DFT results

Crystal & Symmetry & System & measured & Theory & Remark & Result \\
\hline
ordered In$_{0.5}$Ga$_{0.5}$S & R3m & two-dimensional (2D) nanosheet, layer number N = 1 & - & r²SCAN+D3(BJ) & doubtful & electron affinity 4.13 eV \\
W5Mo & Cmmm & (010) surface, 6.8 Å film & - & DFT (PBE) & - & mean distance to the nearest neighbour 2.698 Å; distance between the film's outermost nuclei 4.373 Å; shortest distance between two atoms 2.689 Å \\
tin silicide (SnSi$_5$) & P3m1 & (11$\bar{2}$0) facet, H-terminated 6.0 Å slab & - & PW91 & - & electron affinity 3.42 eV \\
ordered BiSbS$_{1.5}$Te$_{1.5}$ & - & Sb-site Ti (Ti$_\text{Sb}$) (6-fold site) in a sheet, substitution level 1/4 & - & r2SCAN meta-GGA & - & largest spin moment on one atom 0.804 μB \\
Ge$_2$SiN$_4$ & I$\bar{4}$2d & Ge-site In (In$_\text{Ge}$), 25% In substitution & - & DFT (PBEsol) & - & net spin moment of the cell 1 μB; largest spin moment on one atom 0.136 μB \\
corundum (Al$_2$O$_3$) & - & - & formation enthalpy -1675.7 kJ/mol (corundum, single crystal, 298.15 K, combustion calorimetry) & r²SCAN+D3(BJ) & - & formation energy -3.36 eV per atom \\
hafnium zirconium tantalum selenide (HfZrTaSe$_6$) & - & neutral Se vacancy defect (Vac$_\text{Se}$) (next to 2 Hf and 1 Ta) in a sheet, 27-site supercell & - & DFT (PBEsol) & doubtful & work function 4.93 eV \\
monoclinic ZrO$_2$ & - & (100) facet, thickness t = 5.1 Å & - & DFT (PBE) & - & ionization energy 7.33 eV \\
Heusler CrFe$_2$Al & - & (110) facet, thickness t = 7.9 Å & - & DFT (PBE) & doubtful & work function 4.64 eV \\
ordered Hf$_{0.5}$Zr$_{0.5}$SnS$_4$ & C2/m & - & - & r2SCAN meta-GGA & - & electron effective mass 0.26 electron masses \\
LiIO$_3$ & P3 & neutral interstitial F atom (F$_\text{i}$), 30-atom supercell, referenced to the pure elements & - & DFT (PBEsol) & - & formation energy 0.47 eV \\
Ge$_3$C & R3m & neutral Ge antisite on the C site (Ge$_\text{C}$), Ge-rich limit, 28-atom supercell & - & MACE-MPA-0 (machine-learned potential) & - & formation energy 0.90 eV \\
ordered Si$_{0.375}$Ge$_{0.625}$ & Cm & Si-site Sb (Sb$_\text{Si}$) (next to 1 Ge and 3 Si), 16.7% Sb substitution & - & DFT (PBEsol) & - & lattice constant a 14.75 Å; lattice constant b 4.016 Å; lattice constant c 6.918 Å; mean distance from the doped site to its 4 nearest neighbours 2.611 Å; change in volume per atom 3.988 % \\
ruthenium selenide (RuSe$_2$) & Pnnm & - & - & HSE06 hybrid DFT & - & calculated smallest direct gap 1.888 eV \\
fluorite CdF2 & Fm-3m & In substituting for Cd, 1 in 8 & - & DFT (PBE) & - & lattice constant a 5.495 Å; mean distance from the doped site to its 8 nearest neighbours 2.270 Å; change in volume per atom 0.831 % \\
Sn$_3$Ge$_3$SeS$_2$Te$_3$ & Cm & (010) facet, thickness t = 18.6 Å & - & revPBE & - & ionization energy 4.33 eV \\
NbW3S4Se4 & P3m1 & P substituting for Se (site 2 of 4), 25% P & - & DFT (PBEsol) & doubtful: the average over energy may be far from the value at the Fermi level itself, and can even change the other way & density of states within about 0.4 eV of the Fermi level 0.222 states/eV per atom \\
Hf-Pd compound HfPd$_2$ & I4/mmm & (110) facet, thickness t = 12.1 Å & - & DFT (PBEsol) & - & work function 4.30 eV \\
In$_3$Ga$_3$Se$_2$Te$_4$ & Cm & two-dimensional (2D) nanosheet, layer number N = 1 & - & HSE06@PBE & doubtful & ionization energy 5.61 eV \\
Th-Zn compound Th$_2$Zn & I4/mcm & - & - & PET-MAD-S 1.6 (machine-learned potential) & - & bulk modulus 66 GPa \\
ordered W$_{0.5}$Mo$_{0.5}$Si$_2$ & Cmme & (110) facet, thickness t = 7.8 Å & - & DFT (PBEsol) & - & density of states within about 0.2 eV of the Fermi level 0.453 states/eV per atom \\
ordered SnSi$_{1.5}$Ge$_{0.5}$C$_2$ & Cm & neutral C antisite on the Si site (C$_\text{Si}$) (next to 4 C), 30-atom supercell, referenced to the pure elements & - & DFT (PBE) & - & formation energy 4.67 eV \\
BaSrTi2O6 & I4mm & - & - & DFT (PBE) & - & lattice constant a 5.607 Å; lattice constant c 8.154 Å; density 5.398 g/cm³; mean distance to the nearest neighbour 2.082 Å; mean distance from Ti to its 6 nearest neighbours 2.006 Å \\
hafnium tungsten chromium nitride (HfW$_2$CrN$_2$) & P4mm & - & - & PET-OMat-S (machine-learned potential) & - & shear modulus (Hill average) 145.1 GPa; Young's modulus (Hill average) 372.8 GPa; elastic constant C11 456.9 GPa; elastic constant C12 273.1 GPa; elastic constant C13 169.9 GPa; elastic constant C33 466.1 GPa \\
Na$_3$Cl$_2$Br & P$\bar{6}$m2 & (11$\bar{2}$0) facet, thickness t = 6.0 Å & - & PBEsol+D3 & - & surface energy 0.51 J/m² \\
CdZnSe2 & P3m1 & (11-20) surface, 8.4 Å film & bulk CdZnSe2 (alloy, F-43m): band gap 2.1 eV (experimental value quoted from Adachi's 2009 compilation) & HSE06@PBE & - & calculated smallest direct gap 2.514 eV \\
cubic perovskite CsCdF3 & Pm-3m & Ba substituting for Cs, 1 in 8 & - & PBE+D3(BJ) & doubtful: it includes the strain energy of another functional's geometry & substitution energy -1.38 eV \\
cubic Laves phase YIr$_2$ & - & neutral Y vacancy defect (Vac$_\text{Y}$), Y-rich limit, 24-atom supercell & - & DFT (PBEsol) & - & formation energy 3.86 eV \\
ordered In$_{0.5}$Al$_{0.25}$Ga$_{0.25}$Sb & Pm & - & - & DFT (PBEsol) & - & mean distance from Ga to its 4 nearest neighbours 2.674 Å; mean distance from Al to its 4 nearest neighbours 2.687 Å \\
strontium copper antimonide (SrCu$_2$Sb$_2$) & P4/nmm & (100) facet, thickness t = 9.0 Å & - & PBEsol+D3(BJ) & doubtful: it includes the strain energy of another functional's geometry & surface energy 1.17 J/m² \\
wurtzite AlAs & P6$_3$mc & (11$\bar{2}$0) facet, thickness t = 8.1 Å & AlAs (zincblende, F-43m): electron affinity 3.5 eV (298 K) & PBE0@PBE & - & electron affinity 3.21 eV \\
gallium telluride (Ga$_3$Te$_4$) & Fd$\bar{3}$m & Ga-site Zn (Zn$_\text{Ga}$) (4-fold site), 8.33% Zn substitution & - & r2SCAN meta-GGA & - & density of states within about 0.4 eV of the Fermi level 0.255 states/eV per atom \\